monoclinic Ta2PdS6 [C2/m], -0.75% biaxial strain in the (001) plane by r²SCAN+D3(BJ) -> average volume per atom 19.1 Å3/atom [measured: unstrained Ta2PdS6 (C2/m): volume 19.25 Å³/atom (diffraction)]
cubic VFe2Al [Fm-3m], +0.5% biaxial strain in the (001) plane by SCAN -> average volume per atom 11.3 Å3/atom
rhombohedral Y2Zn17 [R-3m], +1.2% biaxial strain in the (0001) plane by DFT (r2SCAN) -> average volume per atom 15.8 Å3/atom [measured: unstrained Y2Zn17 (R-3m): volume 16.07 Å³/atom (diffraction)]
orthorhombic dicobalt germanide [Pnma], no spin by DFT (PBEsol) -> average volume per atom 11.0 Å3/atom
cubic TiMnFePt [F-43m] by DFT (PBEsol) -> average volume per atom 13.4 Å3/atom
trigonal MgCd3Zn2S6 [P3m1], -1% biaxial strain in the (11-20) plane by DFT (PBEsol) -> average volume per atom 22.3 Å3/atom
WMoPt2 [Cmmm] by SevenNet-l3i5 (machine-learned potential) -> average volume per atom 15.5 Å3/atom
monoclinic Sc3As2Se [C2/m], Immm order by DFT (PBEsol) -> average volume per atom 19.8 Å3/atom
CdSc2Zr [P4/mmm], +1.5% biaxial strain in the (001) plane by PET-OMat-S (machine-learned potential) -> average volume per atom 23.3 Å3/atom
tetragonal MnCo2Al3 [P4/mmm] by DFT (PBEsol) -> average volume per atom 11.7 Å3/atom
monoclinic Rh6PdCu [C2/m], +0.75% biaxial strain in the (001) plane by PET-OMat-S (machine-learned potential) -> average volume per atom 14.1 Å3/atom
trigonal SrCaNI [P-3m1], P3m1 order with 50% unlike pairs by hybrid DFT (HSE06) -> average volume per atom 24.8 Å3/atom